DFT results

When a neutral O interstitial in Y2TaNbO8 [C2] (24-atom cell, from the pure elements) is calculated with MACE-MPA-0+D3(BJ) (machine-learned potential), the defect formation energy is 1.3 eV. We ran PBE on the neutral P self-interstitial (P_{i}) in Al3PAs2 [Imm2, no. 44] (54-atom supercell, elemental reference states) (remark: doubtful: it includes the strain energy of another functional's geometry) and found that its defect formation energy is 3.3 eV. When the neutral Al vacancy (V_{Al}) (site 4 of 4) in kyanite (Al2SiO5) [P-1, no. 2] (32-atom supercell, elemental reference states) is calculated with r²SCAN, the defect formation energy is 13.0 eV. We ran HSE06@PBE on anhydrous calcium sulfate [F-43m, no. 216] and found that its calculated band gap is 6.6 eV. When silver sesquioxide [Fdd2, no. 43] is calculated with PBE, the energy of formation is 0.0 eV/atom. When it is measured, the formation enthalpy is 33.9 kJ/mol, or 0.0703 eV/atom (298 K). We ran r²SCAN on InSc3YN5 [I4mm, no. 107] (remark: without LO-TO splitting) and found that its top optical phonon is 660 cm-1. We ran PBEsol on a Ru atom occupying a vanadium lattice site (Ru_{V}) in C15 V2Zr (on 1 of 16 sublattice sites) and found that its lattice constant a is 7.263 Å, its mean distance from the doped site to its 6 nearest neighbours is 2.560 Å and its change in volume per atom is 0.219 %. When tetragonal strontium nickel molybdate is calculated with PBEsol, the lattice constant a is 5.496 Å and the lattice constant c is 7.880 Å. Measurements on Sr2NiMoO6 (I4/m) find a = 5.547, c = 7.897 Å (295 K, neutron powder diffraction). When Sr2ZrTiO6 [Fm-3m] is calculated with rigid-ion Morse (force field) (remark: doubtful: the cell and its end members may not have kept one structure), the energy of mixing from SrTiO3 and SrZrO3 in the Pm-3m structure is -4.458 meV/atom. We ran PBEsol on the neutral Li vacancy (V_{Li}) (9-fold site) in a sheet of Li4OI2 (supercell of 28 atoms) (remark: doubtful: the moment doesn't fit the electron count, so bands are partly filled on this k-mesh) and found that its calculated widest gap near the Fermi level is 4.409 eV and its calculated gap between filled and empty levels is 0.000 eV. When Nb substituting for Ta in TaWAs2 [Pmm2] (25% Nb) is calculated with TPSS, the density of states within about 0.4 eV of the Fermi level is 0.409 states/eV per atom. We ran PBE on neutral S on the Sb site (S_{Sb}) (3-fold site) in a sheet of Bi2Sb2SeS3Te2 (supercell of 20 atoms) (remark: doubtful) and found that its work function is 5.6 eV. We ran r²SCAN on a (1 0 0) slab of AlY2Si2 [Immm, no. 71] (8.1 Å slab) (remark: doubtful: it includes the strain energy of another functional's geometry) and found that its surface energy is 1.5 J/m2. We ran PBE on GaAlIn4As3Sb3 [Cm, no. 8] and found that its density is 5.176 g/cm³, its mean distance to the nearest neighbour is 2.645 Å, its lattice constant a is 22.98 Å, its lattice constant b is 4.428 Å, its lattice constant c is 7.656 Å and its β of the conventional cell is 109.2 °. We ran PBE on the (110) surface of 3C-SiC [F-43m] (12.3 Å film, hydrogen-capped) and found that its electron affinity is 3.3 eV. We ran RPBE on a slab model of the (0001) surface of metallic silver (approximately 7 Å thick, with Au on the outermost Ag sites) and found that its work function is 4.9 eV.